First-principles data

In₅YN₆ [P2/m, #10] was studied in DFT-PBE (remark: doubtful: it includes the strain energy of another functional's geometry), where its energy of formation equals -0.01 eV per atom.
MgZnO2 [P3m1] (+1.5% biaxial strain in the (0001) plane) was studied in MACE-MPA-0 (machine-learned potential), where its volume equals 12.4 Å³ per atom.
Within GW (G₀W₀@PBEsol), ordered In₀.₂₅Ga₀.₇₅Te [P3m1, #156] (remark: doubtful: the step to a band edge, which was taken from another method's bands, may not hold here) is found to have a calculated band gap of 0.65 eV.
Mg₄As₂O₉ [P3̄, #147] (ordering with P3̄ symmetry, 67% of pairs unlike) was studied in HSE06+D3(BJ)-ATM, where its calculated smallest direct gap equals 2.942 eV.
Within HSEsol, an atomically thin sheet of GeBi₂Te₄ is found to have a calculated band gap of 0.71 eV.
CdY₄As₄S [R3m, #160] was studied in r2SCAN+rVV10, where its calculated band gap equals 1.39 eV.
Within PW91, antiperovskite PbCa₃O [Pm3̄m, #221] (at 1 GPa) (remark: doubtful) is found to have a shear modulus (Hill average) of 44.17 GPa, a Young's modulus (Hill average) of 106.0 GPa, an elastic constant C11 of 104.0 GPa, an elastic constant C12 of 36.20 GPa, an elastic constant C44 of 52.74 GPa and a Poisson's ratio (Hill average) of 0.200.
As measured, ZrAl2 (C14 Laves, MgZn2 type (hP12), P63/mmc) has a formation enthalpy of -168.9 kJ/mol (298 K, solution calorimetry in liquid Al). zirconium dialuminide [Fd3̄m, #227] was studied in DFT-r2SCAN, where its energy of formation equals -0.61 eV per atom.
SnNCl [P3m1, #156] (ε_[11̄00] = -1%, uniaxial) was studied in PET-OMAD-S+D3(BJ) (machine-learned potential), where its volume equals 17.1 Å³ per atom.
Within DFT-r2SCAN, CrNi3Tl2Se4 [P-4m2] (+1% uniaxial strain along [001]) (remark: doubtful) is found to have a density of states within about 0.2 eV of the Fermi level of 0.942 states/eV per atom, a spin polarisation near the Fermi level of 19.05 % and a largest spin moment on one atom of 3.330 μB.
GeBi₂SeTe₃ [Imm2, #44] was studied in PET-OMAD-S (machine-learned potential), where its lowest optical phonon at the zone centre (negative if imaginary) equals -64.70 cm⁻¹.
GaB₇N₈ [Imm2, #44] was studied in GFN1-xTB (tight binding), where its calculated band gap equals 0.54 eV.
Within DFT-PBE, ordered InSe₀.₅S₀.₅ [Pmn2₁, #31] (at 2 GPa) is found to have a longest distance from S to its first shell of neighbours of 2.609 Å and a change in volume of -9.732 %.
AgCoB₂ [Amm2, #38] was studied in DFT-PBEsol (remark: doubtful: it includes the strain energy of another functional's geometry), where its energy of formation equals 0.29 eV per atom.
Within MACE-MPA-0 (machine-learned potential), ordered Sn₀.₅Ge₀.₂₅Si₀.₂₅Se₂ [Cmm2, #35] is found to have a volume of 25.8 Å³ per atom.
Within DFT-r2SCAN, ordered Sn₀.₃₇₅Si₀.₆₂₅ [Cmm2, #35] (cell parameters taken from Ge₃Si₅) is found to have a calculated band gap of 0.00 eV.